hexagonal Ru<sub>3</sub>Ni (No. 187) by PBEsol → volume 12.7 Å3/atom
cubic LiCu<sub>2</sub>Zn (No. 225) by LDA → volume 11.5 Å3/atom
cubic Li<sub>8</sub>SO<sub>3</sub> (No. 221) by PBEsol → volume 9.7 Å3/atom
tetragonal HfTaNbN<sub>3</sub> (No. 107) by PET-MAD-S 1.6 (machine-learned potential) → volume 11.1 Å3/atom
tetragonal IrO<sub>2</sub> (No. 136) by LDA → volume 10.3 Å3/atom; vs observed: volume 10.68 Å³/atom (diffraction)
wurtzite GaP by PET-MAD-S 1.6+D3(BJ) (machine-learned potential) → volume 19.9 Å3/atom; vs observed: GaP (F-43m): volume 20.24 Å³/atom (diffraction)
B2 IrAl by PBE → volume 13.7 Å3/atom
antifluorite Li2Se (Fm-3m) by PBEsol → volume 17.5 Å3/atom; vs observed: volume 18.05 Å³/atom (diffraction)
rock salt SrSe by PBEsol → volume 29.7 Å3/atom; vs observed: volume 30.23 Å³/atom (diffraction)
NiAs-type NiSb, pressurized to 5 GPa by PET-OMat-S (machine-learned potential) → volume 16.8 Å3/atom; vs observed: NiSb (P63/mmc) at ambient pressure: volume 17.28 Å³/atom (diffraction)
B2 ZrRu (No. 221) by PBE → volume 17.4 Å3/atom; vs observed: volume 17.16 Å³/atom (diffraction)
hcp Mg (P63/mmc), +1.5% biaxial strain in the (0001) plane by EAM (force field) → volume 23.6 Å3/atom; vs observed: unstrained Mg (P63/mmc): volume 23.24 Å³/atom (diffraction)
B2 RhAl (Pm-3m), at 3 GPa by PET-OMAD-S (machine-learned potential) → volume 12.9 Å3/atom
CaBGeH (P3m1) by PBEsol → volume 13.0 Å3/atom
rock salt CsF, pressurized to 4 GPa by LDA → volume 22.7 Å3/atom; vs observed: CsF (Fm-3m) at ambient pressure: volume 27.11 Å³/atom (diffraction)
wurtzite ZnS by PBEsol → volume 19.2 Å3/atom; vs observed: volume 19.81 Å³/atom (diffraction)